Computed values

Crystal	Space group	Case	Functional	Remark	ω_max(Γ) [cm^-1]	lab value
AlBP2	R3m	at 8 GPa	r2SCAN meta-GGA	without LO-TO splitting	750	-
VInO4	F-43m	-	PBEsol+U	without LO-TO splitting	978	VInO4 (Cmcm): highest zone-centre phonon = 918 cm⁻¹ (Raman)
InTeS	Cmcm	-	r2SCAN meta-GGA	without LO-TO splitting	247	-
Ga4N3Sb	Pm	-	DFT (PBEsol)	without LO-TO splitting	710	-
InZnIrZr	F-43m	-	r2SCAN meta-GGA	without LO-TO splitting	193	-
Mo2AlTlO8	P-3m1	-	DFT (PBEsol)	without LO-TO splitting	995	-
PbHf10Si	C2/m	on the lattice of Ti10PbSi	DFT (PBEsol)	doubtful: it relaxed to a cell whose proportions differ from the given one's by over 8%; without LO-TO splitting	346	-
CoPt3	I4/mmm	-	r2SCAN meta-GGA	without LO-TO splitting	195	-
GaAlIn4As4Sb2	P1	-	MACE-MPA-0 (machine-learned potential)	without LO-TO splitting	323	-
BeCd2Te3	P3m1	-1.2% biaxial strain in the (0001) plane	r2SCAN meta-GGA	without LO-TO splitting	473	-
In3Ga2As2Bi3	R3m	-	r2SCAN meta-GGA	without LO-TO splitting	233	-
HgCa2F6	Immm	-	DFT-LDA	without LO-TO splitting	398	-
Ti3S2Se4	P3m1	on the lattice of Zr3S2Se4	rVV10	without LO-TO splitting	277	-
hexagonal diamond Si	P63/mmc	-1.5% biaxial strain in the (0001) plane	DFT-LDA	without LO-TO splitting	522	unstrained Si (4-layer polytype, P63/mmc): highest zone-centre phonon = 516 cm⁻¹ (powder, Raman at room temperature)
YIn2Ga2	I4/mmm	-	DFT (PBEsol)	without LO-TO splitting	193	-
AuGeSb	P3m1	on the lattice of AuGeAs	PET-OMat-S (machine-learned potential)	doubtful: it relaxed to a cell whose proportions differ from the given one's by over 8%; without LO-TO splitting	170	-
BiMg3ClI2	Pm	-	DFT (PBEsol)	without LO-TO splitting	287	-
RbMgBi	P4/nmm	-1.5% biaxial strain in the (110) plane	PET-OMat-S (machine-learned potential)	without LO-TO splitting	231	-
Hf3C	Immm	-	r2SCAN meta-GGA	without LO-TO splitting	596	-
CsTlCu2Br3Cl	P1	-1.2% biaxial strain in the (001) plane	r2SCAN meta-GGA	without LO-TO splitting	354	-
Sn2ZrS5Se	P3m1	+1.6% biaxial strain in the (0001) plane, other dimensions held	rVV10	without LO-TO splitting	314	-
YScN2	Pmm2	-	r2SCAN meta-GGA	without LO-TO splitting	635	-
B2 MgAu	Pm-3m	+0.75% biaxial strain in the (001) plane	EAM (force field)	without LO-TO splitting	259	-
AuNa3O	Pm-3m	-	SevenNet-0 (machine-learned potential)	without LO-TO splitting	329	-